Computed values

According to r2SCAN, NiAs-type STi (-0.8% (10-10) biaxial strain) (remark: without LO-TO splitting) has a highest zone-center phonon of 355 cm⁻¹.
When unstrained SeZn (zincblende, F-43m) is measured, the highest zone-centre phonon is 207 cm⁻¹ (Raman scattering). According to r2SCAN+D3(BJ)-ATM, zinc blende SeZn (F-43m) (uniaxial [001] strain of -3%) (remark: without LO-TO splitting) has a highest zone-center phonon of 212 cm⁻¹.
According to PBEsol, Cd3Mg4O7 (I4/mmm) (remark: without LO-TO splitting) has a highest zone-center phonon of 647 cm⁻¹.
According to PBEsol, MgS6Sr5 (C2/m) (uniaxial [010] strain of -1.2%) (remark: without LO-TO splitting) has a highest zone-center phonon of 262 cm⁻¹.
According to PBEsol, Ta6CSb (R-3) (remark: without LO-TO splitting) has a highest zone-center phonon of 696 cm⁻¹.
At the PBEsol level, MoNb2Rh (Fm-3m) (remark: without LO-TO splitting) shows a highest zone-center phonon of 219 cm⁻¹.
At the PBEsol level, Ir2Si (P-62m) (on the lattice of Pt2Si) (remark: without LO-TO splitting) shows a highest zone-center phonon of 373 cm⁻¹.
At the r2SCAN level, KInSe (Cmcm) (remark: without LO-TO splitting) shows a highest zone-center phonon of 189 cm⁻¹.